{"compound": "NaAlGe", "space_group": "P4/nmm", "method": "PBE0", "ΔE_f [eV atom⁻¹]": -0.23}
{"compound": "monoclinic BaTe₄O₉", "space_group": "C2/c, No. 15", "method": "B3LYP", "remark": "of the electrons alone, at long wavelengths", "index of refraction (n)": 1.91, "linear birefringence": 0.195}
{"compound": "rhombohedral Ni₃TeO₆", "space_group": "R3, No. 146", "method": "BLYP", "m_spin(Ni) [Bohr magnetons]": 1.49, "experiment": "ordered moment = 2.03 μB (for Ni, neutron powder diffraction)"}
{"compound": "β-RuP4", "space_group": "P-1", "method": "PBE", "ΔE_f [eV atom⁻¹]": -0.48}
{"compound": "tetragonal Ca₁₂Al₁₄O₃₃", "space_group": "I4̄, No. 82", "method": "vdW-DF-cx", "computed smallest valence-to-conduction band separation at the same k-point [eV]": 2.01, "experiment": "Ca12Al14O33 (I-43d): band gap = 7.0 eV (stoichiometric insulating C12A7, approximate)"}
{"compound": "C14 LaOs₂", "method": "revPBE+D3", "volume [Å³/atom]": 18.7, "experiment": "LaOs2 (Fd-3m): volume = 19.29 Å³/atom (diffraction)"}
{"compound": "tetragonal Rb₂Cu₂TiS₄", "space_group": "P4₂/mcm, No. 132", "method": "PBE", "lattice parameter along the a axis [Å]": 5.640, "length of lattice vector c [Å]": 13.439, "experiment": "a = 5.605, c = 13.154 Å (153 K, diffraction)"}
{"compound": "alpha-Ge", "method": "PBE+D3", "TO phonon wavenumber at the Brillouin zone centre [cm-1]": 285, "zone-center LO phonon frequency [cm-1]": 285, "experiment": "zone-centre TO phonon = 298 cm⁻¹ (diamond, 300 K, Raman), zone-centre LO phonon = 305 cm⁻¹ (diamond)"}
{"compound": "MnP-type CrAs", "method": "RPBE", "single-crystal elastic constant C33 [GPa]": 132, "single-crystal elastic constant C44 [GPa]": 45.8, "single-crystal elastic constant C66 [GPa]": 93.5}
{"compound": "cattierite (CoS₂)", "method": "HSEsol", "volume [Å³/atom]": 14.0, "experiment": "volume = 14.16 Å³/atom (295 K, diffraction)"}
{"compound": "CsCl-type TlI", "space_group": "Pm3̄m, No. 221", "method": "vdW-DF-cx", "remark": "without LO-TO splitting", "top zone-centre optical mode [cm-1]": 38, "experiment": "zone-centre TO phonon = 53 cm⁻¹ (CsCl type, infrared absorption)"}
{"compound": "monoclinic Cs₂Hg₃I₈", "space_group": "Cm, No. 8", "method": "PBE", "remark": "it relaxed far from the starting structure", "volume [Å³/atom]": 52.5, "experiment": "volume = 45.23 Å³/atom (294 K, diffraction)"}
{"compound": "trigonal CaMg₂Bi₂", "space_group": "P3̄m1, No. 164", "system": "structure relaxed with r2SCAN+rVV10", "method": "G0W0@r2SCAN", "computed smallest valence-to-conduction band separation at the same k-point [eV]": 1.52}
{"compound": "rhombohedral Bi₂MnTe₄", "space_group": "R3̄m, No. 166", "method": "RPBE", "remark": "it relaxed far from the starting structure", "volume [Å³/atom]": 39.6, "experiment": "volume = 31.69 Å³/atom (diffraction)"}
{"compound": "rock-salt RbI", "space_group": "Fm-3m", "system": "on the r2SCAN+rVV10 structure", "method": "r2SCAN with spin-orbit coupling, by independent particles and with the shift to HSE06's gap, where absorption reaches 1 per μm", "computed optical bandgap [eV]": 4.64, "experiment": "band gap = 6.1 eV (rocksalt)"}
{"compound": "rock-salt BaTe", "space_group": "Fm3̄m, No. 225", "system": "structure relaxed with r2SCAN+rVV10", "method": "HISS", "computed band-gap energy [eV]": 2.53}
{"compound": "orthorhombic BaMnF₄", "space_group": "Cmc2₁, No. 36", "method": "LDA, Reuss's bound, as under hydrostatic pressure", "compression modulus [GPa]": 56}
{"compound": "1T-NiTe₂", "method": "RPBE", "m_spin(Ni) [Bohr magnetons]": 0.00}
{"compound": "paraelectric SbSI", "method": "r2SCAN+D4", "ΔE_f [eV atom⁻¹]": -0.37, "experiment": "SbSI (phase not stated): formation enthalpy = -25.4 kcal/mol (vapour pressure measurement)"}
{"compound": "dhcp La", "space_group": "P63/mmc", "method": "rev-vdW-DF2", "single-crystal elastic constant C33 [GPa]": 58.3, "single-crystal elastic constant C44 [GPa]": 15.5, "single-crystal elastic constant C66 [GPa]": 16.8}
{"compound": "orthorhombic MgCr₂O₄", "space_group": "Cmcm, No. 63", "method": "AM05", "computed band-gap energy [eV]": 1.22, "experiment": "MgCr2O4 (Fd-3m): optical gap = 1.95 eV (nanostructure, diffuse reflectance)"}
{"compound": "orthorhombic NaV₂O₅", "space_group": "Pmmn, No. 59", "method": "LDA", "m_spin(V) [Bohr magnetons]": 0.00}
{"compound": "fcc Pd", "method": "OFR2", "volume [Å³/atom]": 14.7, "experiment": "volume = 14.71 Å³/atom (diffraction)"}
{"compound": "hexagonal Ce₂O₃", "method": "revTPSS", "m_spin(Ce) [Bohr magnetons]": 0.80}
{"compound": "tetragonal ThOTe", "space_group": "P4/nmm, No. 129", "method": "r2SCANh", "remark": "it relaxed far from the starting structure", "lattice parameter along the a axis [Å]": 4.035, "length of lattice vector c [Å]": 8.974, "experiment": "a = 4.12, c = 7.56 Å (PbFCl type, X-ray diffraction)"}
{"compound": "trigonal Mn₄Nb₂O₉", "space_group": "P3̄c1, No. 165", "method": "PBE+U", "volume [Å³/atom]": 12.2, "experiment": "volume = 11.77 Å³/atom (diffraction)"}
{"compound": "monoclinic Pt₅Se₄", "space_group": "P2₁/c, No. 14", "method": "revPBE+D3", "volume [Å³/atom]": 18.2, "experiment": "volume = 18.35 Å³/atom (diffraction)"}
{"compound": "tetragonal CuAs₂O₄", "space_group": "P4₂/mbc, No. 135", "method": "optB86b-vdW", "remark": "without LO-TO splitting", "top zone-centre optical mode [cm-1]": 734, "experiment": "highest zone-centre phonon = 810 cm⁻¹ (micro-Raman)"}
{"compound": "Ag5IO6", "space_group": "R-3c", "method": "r2SCAN+D4", "computed band-gap energy [eV]": 0.32, "experiment": "band gap = 1.4 eV (optical)"}
{"compound": "chalcopyrite ZnSiP₂", "method": "r2SCAN", "cohesive energy [eV atom⁻¹]": 3.63}
{"compound": "Ba2ZnWO6", "space_group": "Fm-3m", "method": "PBE", "lattice parameter along the a axis [Å]": 8.200, "experiment": "a = 8.116 Å"}
{"compound": "perovskite KZnF₃", "space_group": "Pm3̄m, No. 221", "method": "LDA", "volume [Å³/atom]": 12.5, "experiment": "volume = 13.29 Å³/atom (diffraction)"}